Simulation summary

crystal; space group; system; functional; remark; result; experiment
monoclinic BaCaMn8As4; P2/m, no. 10; -; r2SCAN+rVV10; doubtful: it includes the strain energy of another functional's geometry; E_f -0.46 eV/atom; -
orthorhombic Ca2Pt2Zn; Immm, no. 71; -; optB88-vdW; doubtful: it includes the strain energy of another functional's geometry; E_f -0.98 eV/atom; -
Ti2Cu3Ga; Cmmm; -; DFT-PBEsol; -; B_0 136 GPa; -
tetragonal K2CuAuCl6; I4/mmm, no. 139; -; DFT-r2SCAN; -; "unit cell dimension a 6.995 Å; c 10.52 Å; density 3.559 g/cc; ⟨d_NN⟩ 2.542 Å"; -
tetragonal RbNa2TcO4; I-4, no. 82; -; DFT-r2SCAN; doubtful: two programs disagree under PBEsol; E_f -1.71 eV/atom; -
rhombohedral ZrMnZn3Hg; R3m, no. 160; +0.8% uniaxial strain along [0001]; DFT-PBEsol; -; atomic volume 15.8 Å^3/atom; -
hexagonal YNaO2; P6_3/mmc, no. 194; on the lattice of YAgO2; DFT-PBEsol; without LO-TO splitting; ω_max(Γ) 671 cm⁻¹; -
monoclinic PbMg2SeTe2; Cm, no. 8; on the lattice of PbCd2SeTe2; GLLB-SC; -; directionally averaged hole effective mass (harmonic mean) 0.838 m₀; -
monoclinic V10CuAu; C2/m, no. 12; -; mBEEF; -; DOS near E_F (about ±0.4 eV) 1.044 states/eV per atom; -
MnRu2Zn; Fm-3m; -; DFT-PBEsol; not the ground state; magnetization M 0.51 μ_B/atom; -
tetragonal Ti3VFe4; P4/mmm, no. 123; -; AM05; doubtful: it includes the strain energy of another functional's geometry; E_f -0.38 eV/atom; -
α-Bi2O3; P2_1/c, no. 14; +4.5% biaxial strain in the (001) plane, other dimensions held; SevenNet-l3i5 (machine-learned potential); -; "E_strain 18.15 meV per atom; mean in-plane stress σ_∥ (positive = tensile) 3.142 GPa"; -
beta-MoSi2; -; -1% uniaxial strain along [11-20]; PET-MAD-S 1.6 (machine-learned potential); -; atomic volume 13.2 Å^3/atom; unstrained MoSi2 (I4/mmm): volume = 13.42 Å³/atom (diffraction)
monoclinic C26H16Se2; P2_1/c, no. 14; -; rVV10; -; atomic volume 10.3 Å^3/atom; -
tetragonal CaVMnP2; I-4m2, no. 119; -; rVV10; doubtful: it relaxed to a cell whose proportions differ from the given one's by over 8%; atomic volume 17.0 Å^3/atom; -
tetragonal La2Ru3CoIn4; P-4m2, no. 115; -; DFT-r2SCAN; -; DOS near E_F (about ±0.2 eV) 0.638 states/eV per atom; -